Computed values

NpGa2 (space group P6/mmm)
functional: HSE
calculated bandgap energy: 0.0 eV

LiPd4In (space group No. 216)
functional: r²SCAN
average volume per atom: 17 Å^3/atom

V2FeRu (space group No. 51), SL with (m, n) = (2, 2)
functional: r²SCAN
N(E) within ~0.4 eV of E_F: 0.960 states/eV per atom
DOS spin polarization near E_F: 22.81 %
highest spin moment of any atom: 2.000 μ_B

ordered AgBr0.5I0.5, 2D form, bilayer, 0° twist, I at the hollow site
functional: SCAN
remark: doubtful
conduction band minimum below the vacuum level: 4.8 eV

Nb2NiRu (space group No. 123), SL with (m, n) = (1, 1)
functional: GGA-PBEsol
E_f: -0.2 eV per atom

Nb5RuSi2 (space group P-4m2)
functional: r²SCAN
N(E) within ~0.4 eV of E_F: 0.490 states/eV per atom

ferroelectric LiTaO3 (space group R3c)
functional: HSE
remark: doubtful
direction-averaged hole mass m_h (harmonic mean): 1.770 m0

ordered Ba0.5Sr0.5O2 (space group No. 2), SL with (m, n) = (2, 2)
functional: MACE-MPA-0 (machine-learned potential)
Hill shear modulus: 36.17 GPa
aggregate Young's modulus Y (VRH): 93.10 GPa
Voigt-Reuss-Hill Poisson ratio ν_VRH: 0.287
v_L (polycrystal): 4.975 km s⁻¹
transverse sound velocity v_t of the polycrystalline aggregate: 2.720 km s⁻¹
elastic-constant Debye temperature T_D: 355.7 K

Zn2GaMg (space group No. 12)
functional: MACE-MPA-0 (machine-learned potential)
average volume per atom: 18 Å^3/atom

Os2MnCoSn8 (space group No. 90), SL with (m, n) = (2, 2)
functional: PBEsol+DMFT
calculated bandgap energy: 0.0 eV

HfFeZn2Ag2 (space group No. 115), SL with (m, n) = (2, 2)
functional: GGA-PBEsol
E_f: 0.1 eV per atom

ordered Sn0.5Ge0.5O2 (space group No. 51), SL with (m, n) = (2, 2)
functional: GGA-PBEsol
average distance from Ge to its 6 nearest neighbors: 1.931 Å

Fe3Ni (space group C2/m)
functional: GGA-PBEsol
N(E) within ~0.4 eV of E_F: 1.368 states/eV per atom
DOS spin polarization near E_F: 1.79 %
highest spin moment of any atom: 2.271 μ_B

IrPtSi2 (space group No. 26), SL with (m, n) = (3, 3)
functional: r²SCAN
average distance from Ir to its 10 nearest neighbors: 2.641 Å

MoIrCo2 (space group No. 38)
functional: GGA-PBEsol
E_f: -0.2 eV per atom

FrCsPtH2 (space group No. 107), SL with (m, n) = (1, 1)
functional: PET-MAD-S 1.6+D3(BJ) (machine-learned potential)
E_f: -0.4 eV per atom

Ti4CdAu (space group No. 123), SL with (m, n) = (1, 1)
functional: PET-OMAD-S (machine-learned potential)
average volume per atom: 17 Å^3/atom

Li2RuIrNi2Ga2 (space group No. 115), SL with (m, n) = (1, 1)
functional: SCAN
N(E) within ~0.4 eV of E_F: 0.543 states/eV per atom

rock-salt ZrC (space group Fm-3m)
functional: HSE
average volume per atom: 13 Å^3/atom
measured: volume 12.98 Å³/atom (298 K, diffraction)

ordered Ba2Zn0.5Cd0.5 (space group No. 123), SL with (m, n) = (1, 1)
functional: PET-OMAD-S (machine-learned potential)
bulk modulus B: 14 GPa

HfTiIr2 (space group P4/mmm), 1 + 1 superlattice
functional: GGA-PBEsol
E_f: -0.9 eV per atom

Sn2Ge2SPoTe2 (space group No. 42), SL with (m, n) = (1, 1)
functional: PET-MAD-S 1.6 (machine-learned potential)
average volume per atom: 31 Å^3/atom

V2RuPt (space group No. 47), SL with (m, n) = (4, 4)
functional: GGA-PBEsol
average volume per atom: 14 Å^3/atom

LiBSe2 (space group I-42d)
functional: GGA-PBEsol
E_f: -0.6 eV per atom